First-principles data

According to r²SCAN+D4, PH2F3 (#1) has a magnetization M of 0.00 μB/atom.
According to PBE against the same mixture, BaBiAlS4 (P21/c) (compare: mixture) has a PBE decomposition energy E_d (compound minus competing-phase mixture) of 44 meV atom⁻¹.
According to DFT (r2SCAN), Mn7Ge3 (#139) has a magnetization M of 0.00 μB/atom.
At the r²SCAN+U level, FeGeVO5 (#15) shows a degree of spin polarisation of a current flowing in the best direction of 0.0 %, a largest altermagnetic band splitting of 0.00 eV, a mean altermagnetic spin-splitting energy ⟨ΔE⟩ of 0.000 eV and an altermagnetic (AM) stabilisation energy ΔE = min(E_non-AM) − min(E_AM) of -1.0 meV per magnetic atom.
At the DFT (r2SCAN) level, V3AsN (Cmcm) shows a density of 6.62 g/cm3, a ΔE vs. competing phases of 61 meV atom⁻¹, a cohesive energy (E_coh) of 5.19 eV per atom and a N(E_F) of 0.60 per eV per atom.
At the DFT (r2SCAN) level, ordered Rb0.5Li0.5SbO3 (#162) shows a density of 4.47 g/cm3, a ΔE vs. competing phases of -13 meV atom⁻¹ and a cohesive energy (E_coh) of 4.26 eV per atom.
At the DFT (r2SCAN) level, PdCu2BaO4 (#123) shows a density of 5.83 g/cm3, a cohesive energy (E_coh) of 4.35 eV per atom and a N(E_F) of 0.265 per eV per atom.
At the r²SCAN+rVV10 level, Ca3Si8P8Cl6 (#149) shows a computed E_g of 1.55 eV.
According to DFT (r2SCAN), ZrPtSi (P-62m) has a density of 10.60 g/cm3, a cohesive energy (E_coh) of 6.52 eV per atom and a N(E_F) of 0.334 per eV per atom.
At the DFT (r2SCAN) level, SnCoO3 (#148) shows an E_form of -1.51 eV per atom.
According to hybrid DFT (HSE06), GaMgLa3S7 (#173) has a magnetization M of 0.00 μB/atom.
At the hybrid DFT (HSE06) level, In2BaSe4 (#97) shows a computed E_g of 2.85 eV. When In2BaSe4 (Fddd) is measured, the band gap is 2.62 eV (single crystal, 11 K, optical energy gap).